In the lab, PtY (Pnma) shows a formation enthalpy of -208 kJ/mol (powder, direct synthesis calorimetry at 1473 K).
Q: What does LDA give for orthorhombic PtY (No. 63) (compare: structure)?
A: The LDA equilibrium volume is 20.91 Å^3/atom and the LDA formation energy is -1.252 eV/atom.

Q: What does r²SCAN+U give for monoclinic MoV$_2$O$_6$ (No. 8)?
A: The formation energy from the elements is -2.08 eV/atom.

Task: estimate the r²SCAN+U result for orthorhombic Ir$_2$CoNiO$_6$ (No. 31) (remark: the magnetic order is undecided).
Answer: site magnetic moment (max.) 2.56 Bohr magnetons, magnetic polarization J 0.00 T, magnitude of the spin polarisation of the Fermi-level density of states 0.00 % and energy of the lowest non-ferromagnetic order relative to the ferromagnetic state -71 meV per magnetic atom

Task: estimate the r2SCAN result for tetragonal VRh$_2$O$_6$ (No. 136).
Answer: mean atomic volume 10.2 Å^3/atom

Task: estimate the r²SCAN+U result for Cu9Ta10F60 (P-1) (remark: the magnetic order is undecided).
Answer: site magnetic moment (max.) 0.44 Bohr magnetons, magnitude of the spin polarisation of the Fermi-level density of states 100 % and energy of the lowest non-ferromagnetic order relative to the ferromagnetic state 0.0 meV per magnetic atom

Task: estimate the derived from the RPA on formation and cohesion (on r²SCAN's orbitals) result for monoclinic TaLaBa$_2$O$_6$ (No. 14).
Answer: RPA formation energy per O atom -5.58 eV

Q: What does PBEsol give for tetragonal Pa$_2$SiC$_2$ (No. 139)?
A: The net magnetic moment μ is 0.00 μ_B/atom.

Task: estimate the HSE06 result for rhombohedral BaTl$_2$Te$_2$O$_8$ (No. 166).
Answer: theoretical E$_g$ (direct) 3.71 eV

Q: What does r2SCAN give for monoclinic Ag$_3$ZrSi (No. 12)?
A: The formation energy from the elements is -0.37 eV/atom.

Q: What does r²SCAN+rVV10 give for the (231) surface of LiMo4Co5Ge5 (I-4) (no spin) (remark: may be polar)?
A: The surface energy γ is 2.66 J m-2.

Task: estimate the r2SCAN result for hexagonal TiHf$_2$N$_4$ (No. 194).
Answer: net magnetic moment μ 0.00 μ_B/atom

Task: estimate the r2SCAN result for tetragonal Sc$_4$SiS$_3$ (No. 139).
Answer: ρ 3.42 g cm⁻³, formation energy ΔE$_{cp}$ relative to the most competing phases -5 meV atom⁻¹ and total DOS at the Fermi energy 0.37 per eV per atom